crystal	symmetry	case	method	computed widest gap near the Fermi level [eV]	computed gap between filled and empty levels [eV]	measured
rutile titanium dioxide	#136	-	DFT-PBEsol	1.753	1.753	band gap = 3.0 eV (rutile, bulk)
trigonal CdZn3O4	#156	-	HSEsol	1.549	1.549	CdZn3O4 (alloy, P63mc): band gap = 2.46 eV (film, near-band-edge luminescence)
zinc-blende beryllium selenide	-	neutral Se self-interstitial, supercell of 54 atoms	mBJ	2.655	2.655	undoped BeSe (adamantine, F-43m): band gap = 4.3 eV (300 K)
B1 zinc oxide	-	-	HSE06@PBE	2.467	2.467	ZnO (wurtzite, P63mc): band gap = 3.4 eV (300 K)
trigonal Cd2HgZnS4	#156	-	mBJ	1.955	1.955	-
Si5C3	P-43m	neutral C-on-Si antisite (next to 4 Si), 32-atom cell	hybrid DFT (HSE06)	0.385	0.385	-
trigonal InGa2Al3N6	#156	neutral N vacancy defect (site 4 of 6), supercell of 36 atoms	DFT-PBE	0.970	0.000	-
rhombohedral Al2AsSb	#160	neutral Sb antisite on the Al site (next to 3 As and 1 Sb), supercell of 28 atoms	SCAN	0.778	0.778	-